Calculated properties

Crystal & Space group & System & Functional & Remark & Result & experiment \\
\hline
Hf1 O6 Si2 & C2 & - & HSE06@PBE & - & calculated bandgap 6.74 eV & - \\
ordered Mg0.5Zn0.5Ag3 & P4/mmm & - & PET-OMAD-S (machine-learned potential) & - & elastic constant C44 51.51 GPa; ν_VRH 0.333; v_L (polycrystal) 4.017 km/s; transverse sound velocity v_t of the polycrystalline aggregate 2.011 km/s; Debye temperature from elastic wave velocities 264.4 K & - \\
Al1 B3 N2 P2 & P3m1 & +2.4% biaxial strain in the (0001) plane, other dimensions held & r2SCAN & - & D(E) averaged from about 0.2 eV below to about 0.2 eV above E_F 0.173 states/eV per atom & - \\
ordered Sc0.5In0.5N & R-3m & - & PET-OMat-S+D3(BJ) (machine-learned potential) & - & elastic constant C44 86.08 GPa; ν_VRH 0.252; v_L (polycrystal) 6.963 km/s; transverse sound velocity v_t of the polycrystalline aggregate 4.012 km/s; Debye temperature from elastic wave velocities 580.0 K & - \\
Ge1 O3 Sn1 & Amm2 & - & PBE & - & enthalpy of formation -1.23 eV/atom & - \\
FeNbS2Se2 & P-6m2 & - & HSE06 & - & total magnetic moment per atom 0.46 μB per atom & - \\
N2 Nb1 Zr1 & R-3m & - & r2SCAN & - & cell volume per atom 11.4 Å³/atom & - \\
ordered Ge0.25Si0.75 & P3m1 & -3% biaxial strain in the (0001) plane & r2SCAN & without LO-TO splitting & highest Γ-point phonon frequency 530 cm-1 & Ge0.25Si0.75 (diamond-type random alloy, Fd-3m): highest zone-centre phonon = 502 cm⁻¹ (film, 300 K, Raman scattering) \\
Co1 Ge4 Ni3 & Pm & - & MACE-MPA-0 (machine-learned potential) & - & cell volume per atom 13.6 Å³/atom & - \\
ordered Sn0.5Si0.5O2 & Pc & +2% biaxial strain in the (001) plane & r2SCAN & doubtful & hole conductivity effective mass (directional harmonic mean) 4.091 m0 & - \\
Hf1 N6 Ta3 Ti2 & Pmm2 & - & PBE & - & cell volume per atom 10.6 Å³/atom & - \\
Ir1 Ni3 Si4 & Cc & - & PET-OMat-S (machine-learned potential) & without LO-TO splitting & highest Γ-point phonon frequency 448 cm-1 & - \\